Computed values

half-Heusler TiCoSb [F-43m]
functional: r²SCAN
bulk modulus: 154 GPa

hcp Tm
functional: LDA
isotropic shear modulus: 32.2 GPa
isotropic Young's modulus: 79.5 GPa
isotropic Poisson's ratio: 0.236
elastic constant C11: 88.9 GPa
elastic constant C12: 24.7 GPa
elastic constant C13: 30.6 GPa
expt.: shear modulus 30.4 GPa (hcp, 300 K), Young's modulus 74 GPa (hexagonal), Poisson's ratio 0.217 (hcp), C11 92.5 GPa (ultrasonic velocities at room temperature), C12 33.5 GPa (ultrasonic velocities at room temperature)

wurtzite ZnO [P63mc]
functional: B3LYP
highest phonon at Γ with LO-TO splitting: 571 cm⁻¹
expt.: zone-centre LO phonon 580 cm⁻¹ (wurtzite, single crystal, E1, Raman)

ErPt₂ Laves phase
functional: BEEF-vdW
lattice constant a: 7.693 Å
expt.: a = 7.575 Å (diffraction)

delafossite CoPdO₂
functional: vdW-DF3-opt2
lattice constant a: 2.834 Å
lattice constant c: 17.759 Å
expt.: a = 2.83, c = 17.743 Å (delafossite)

LiMgVO₄ [Cmcm, no. 63]
functional: r²SCAN
cohesive energy: 5.50 eV per atom

Ti₂AlC MAX phase [P6₃/mmc, no. 194]
functional: revPBE
bulk modulus: 133 GPa
expt.: bulk modulus 139.6 GPa (300 K, resonant ultrasound spectroscopy)

Fe₂B₂O₅ [P1̄, no. 2]
functional: HSE06+D3
remark: D3 may have made this false
computed band gap: 3.51 eV
expt.: band gap 3.6 eV (absorption edge from diffuse reflectance)